{"formula": "ScYTa2O8", "sg": "P2", "xc": "MACE-MPA-0+D3(BJ) (machine-learned potential)", "bulk modulus B_0 [GPa]": 133}
{"formula": "Ag8Al", "sg": "I4/mmm", "xc": "r2SCAN-L", "V/N [Å3/atom]": 17.4}
{"formula": "hexagonal YSH", "sg": "P6_3/mmc", "case": "-2% (11-20) biaxial strain", "xc": "HSE06", "V/N [Å3/atom]": 14.6}
{"formula": "HfPd2Mg", "sg": "P63/mmc", "xc": "r²SCAN", "E_form [eV per atom]": -0.65}
{"formula": "Sn3TeSeI2", "sg": "Cm", "xc": "r²SCAN", "E_form [eV per atom]": -0.47}
{"formula": "Hf3BN", "sg": "R3m", "xc": "LDA", "density of states within about 0.2 eV of the Fermi energy [states/eV per atom]": 0.589}
{"formula": "rhombohedral HfSnPtSe6", "sg": "R3", "case": "+2.4% (0001) biaxial strain", "xc": "vdW-DF3-opt2", "V/N [Å3/atom]": 24.9}
{"formula": "AgHg2ScSe3S", "sg": "Cm", "xc": "GW (G₀W₀@r2SCAN)", "calculated energy band gap [eV]": 1.53}
{"formula": "argutite (germanium oxide)", "case": "sheared by +4.5% between the [001] and [110] axes", "xc": "r2SCAN+D3(BJ)", "lowest zone-centre optic mode frequency (negative when imaginary) [cm-1]": 162.2, "⟨ε_∞⟩": 3.991, "long-wavelength refractive index n_∞ averaged over polarisation directions": 1.998, "experiment": "unstrained GeO2 (P42/mnm): electronic permittivity 4.4 (along c); unstrained GeO2 (tetragonal, rutile, P42/mnm): refractive index 2.05"}
{"formula": "moganite (silicon dioxide)", "sg": "C2/c", "case": "+3% equibiaxial strain in (100), other strain components zero", "xc": "non-SCC DFTB (tight binding)", "remark": "doubtful", "energy difference ΔE with respect to the unstrained lattice [meV/atom]": 2.525, "⟨σ_∥⟩ (tension positive) [GPa]": 1.204}
{"formula": "LiNbIrGa", "sg": "F-43m", "xc": "PBEsol+DMFT", "calculated energy band gap [eV]": 0.45}
{"formula": "tetragonal ZrCuAg2", "sg": "I-4m2", "xc": "PET-OMAD-S (machine-learned potential)", "bulk modulus B_0 [GPa]": 124}